DFT results

## B1 MgO, temperature: 300
r²SCAN results
c-axis lattice thermal conductivity at 300 K from the Boltzmann transport equation with r2SCAN: 58.16 W/mK
experimental value: thermal conductivity = 60 W/(m K) (295 K)

## trigonal SrRu2O6 in P-31m
r²SCAN results
lowest zone-centre optical mode frequency: 127 cm⁻¹

## monoclinic Li2SiO3 in C2/m
r²SCAN results
magnetization M: 0.00 μB per atom

## monoclinic CaAg6Mg2Ge4O12 in C2/m
r²SCAN results
volumetric mass density: 6.41 g cm⁻³
energy relative to competing phases: 26 meV per atom
cohesion energy: 4.56 eV atom⁻¹
N(E_F): 0.03 per eV per atom